First-principles data

Q: What does r2SCAN give for V4MgO10 (P2_1/m)?
A: The largest atom-resolved magnetic moment is 0.49 μB, the μ0M is 0.00 T and the energy gain of the FM state over the most stable alternative spin configuration is -14 meV per magnetic atom.

Task: estimate the HSE06 result for Ti8O13 (R-3).
Answer: largest atom-resolved magnetic moment 0.65 μB and μ0M 0.28 T

Task: estimate the PBEsol result for Co2MgLa2 (Cmmm).
Answer: largest atom-resolved magnetic moment 0.90 μB, μ0M 0.00 T, magnitude of the spin polarisation P at the Fermi energy 0.00 % and energy gain of the FM state over the most stable alternative spin configuration -6 meV per magnetic atom

Q: What does r²SCAN+U+rVV10 give for PdMn3O8 (R-3m) (remark: the magnetic order is undecided)?
A: The largest atom-resolved magnetic moment is 2.72 μB, the μ0M is 0.82 T and the energy gain of the FM state over the most stable alternative spin configuration is 0.0 meV per magnetic atom.

Q: What does r²SCAN+U give for V3MgO6 (P1)?
A: The largest atom-resolved magnetic moment is 1.47 μB, the μ0M is 0.52 T and the energy gain of the FM state over the most stable alternative spin configuration is 2 meV per magnetic atom.

Q: What does r2SCAN give for Sn2Pd2Ce (P2_1/m) (remark: the magnetic order is undecided)?
A: The largest atom-resolved magnetic moment is 1.03 μB, the μ0M is 0.11 T, the magnitude of the spin polarisation P at the Fermi energy is 11 % and the energy gain of the FM state over the most stable alternative spin configuration is 1 meV per magnetic atom.

Q: What does r²SCAN+U+rVV10 give for CuGdEuO4 (I4mm)?
A: The largest atom-resolved magnetic moment is 6.84 μB, the μ0M is 0.00 T and the energy gain of the FM state over the most stable alternative spin configuration is -59 meV per magnetic atom.

Task: estimate the r²SCAN+U result for AlCo2O4 (Imma).
Answer: largest atom-resolved magnetic moment 2.47 μB, μ0M 0.00 T and energy gain of the FM state over the most stable alternative spin configuration -15 meV per magnetic atom

Q: What does r2SCAN give for Fe5YB2 (Immm)?
A: The largest atom-resolved magnetic moment is 2.36 μB, the μ0M is 1.31 T, the magnitude of the spin polarisation P at the Fermi energy is 6 % and the energy gain of the FM state over the most stable alternative spin configuration is 131 meV per magnetic atom.

Task: estimate the r²SCAN0 result for Zr7LaSr8O24 (P-1) (remark: the magnetic order is undecided).
Answer: largest atom-resolved magnetic moment 0.23 μB, μ0M 0.02 T and energy gain of the FM state over the most stable alternative spin configuration 0.0 meV per magnetic atom

Q: What does r²SCAN+U give for RhNi15Si8O32 (P-1)?
A: The largest atom-resolved magnetic moment is 1.71 μB, the μ0M is 0.00 T and the energy gain of the FM state over the most stable alternative spin configuration is -3 meV per magnetic atom.

Q: What does r2SCAN give for Sc2N (P-3m1)?
A: The largest atom-resolved magnetic moment is 0.19 μB, the μ0M is 0.00 T, the magnitude of the spin polarisation P at the Fermi energy is 0.00 % and the energy gain of the FM state over the most stable alternative spin configuration is -32.3 meV per magnetic atom.

Task: estimate the r2SCAN result for Ti3Zn2O (P4132) (remark: the magnetic order is undecided).
Answer: largest atom-resolved magnetic moment 0.32 μB, μ0M 0.23 T, magnitude of the spin polarisation P at the Fermi energy 35 % and energy gain of the FM state over the most stable alternative spin configuration 1 meV per magnetic atom

Q: What does revTPSS give for V5Se8 (C2/m) (remark: the magnetic order is undecided)?
A: The largest atom-resolved magnetic moment is 1.67 μB, the μ0M is 0.10 T, the magnitude of the spin polarisation P at the Fermi energy is 21 % and the energy gain of the FM state over the most stable alternative spin configuration is -27 meV per magnetic atom.

Task: estimate the r2SCAN result for RuLi3O4 (P2/c).
Answer: largest atom-resolved magnetic moment 1.44 μB, μ0M 0.00 T and energy gain of the FM state over the most stable alternative spin configuration -28 meV per magnetic atom

Task: estimate the r2SCAN result for CoLa3Ge3 (C2/m).
Answer: largest atom-resolved magnetic moment 1.59 μB, μ0M 0.00 T, magnitude of the spin polarisation P at the Fermi energy 0.00 % and energy gain of the FM state over the most stable alternative spin configuration -21 meV per magnetic atom

Task: estimate the r2SCAN result for Co4VTi5 (P4/mmm).
Answer: largest atom-resolved magnetic moment 1.42 μB, μ0M 0.11 T and magnitude of the spin polarisation P at the Fermi energy 48 %

Task: estimate the r²SCAN+rVV10 result for CeAgAs2 (P4/nmm) (remark: the magnetic order is undecided).
Answer: largest atom-resolved magnetic moment 0.76 μB, μ0M 0.10 T and magnitude of the spin polarisation P at the Fermi energy 87 %
Measurements on CeAgAs2 (orthorhombic HfCuSi2 derivative, Pbcm) find an ordered moment of 1 μB (powder, for Ce, neutron diffraction). Measurements on CeAgAs2 (orthorhombic ordered variant of HfCuSi2 type, Pbcm) find a saturation moment per atom of 0.3 μB (single crystal, in a saturating field, 2 K, isothermal magnetisation).

Task: estimate the r2SCAN result for Ti5CoSb2 (I4/mcm).
Answer: largest atom-resolved magnetic moment 0.88 μB, μ0M 0.23 T, magnitude of the spin polarisation P at the Fermi energy 1 % and energy gain of the FM state over the most stable alternative spin configuration 5 meV per magnetic atom

Task: estimate the r²SCAN+U result for CrMn2SbO6 (R3).
Answer: largest atom-resolved magnetic moment 4.17 μB, μ0M 0.00 T and energy gain of the FM state over the most stable alternative spin configuration -31 meV per magnetic atom
As measured, CrMn2SbO6 (P21/c) has an ordered moment of 4.8 μB (for Mn, 2 K, neutron powder diffraction).

Task: estimate the r²SCAN+rVV10 result for V3WTe7Se (R3m) (remark: the magnetic order is undecided).
Answer: largest atom-resolved magnetic moment 1.20 μB, μ0M 0.04 T, magnitude of the spin polarisation P at the Fermi energy 66 % and energy gain of the FM state over the most stable alternative spin configuration 0.0 meV per magnetic atom

Q: What does PBEsol give for CrZr7(P2O7)8 (P-1) (remark: the magnetic order is undecided)?
A: The largest atom-resolved magnetic moment is 1.60 μB, the μ0M is 0.02 T and the energy gain of the FM state over the most stable alternative spin configuration is 0.0 meV per magnetic atom.

Task: estimate the r2SCAN result for La5Mn5O16 (P1).
Answer: largest atom-resolved magnetic moment 3.21 μB, μ0M 0.68 T, magnitude of the spin polarisation P at the Fermi energy 100 % and energy gain of the FM state over the most stable alternative spin configuration 15 meV per magnetic atom

Q: What does HSE06 give for Cu2Lu2O5 (Pna2_1) (remark: the magnetic order is undecided)?
A: The largest atom-resolved magnetic moment is 0.72 μB, the μ0M is 0.00 T and the energy gain of the FM state over the most stable alternative spin configuration is 0.0 meV per magnetic atom.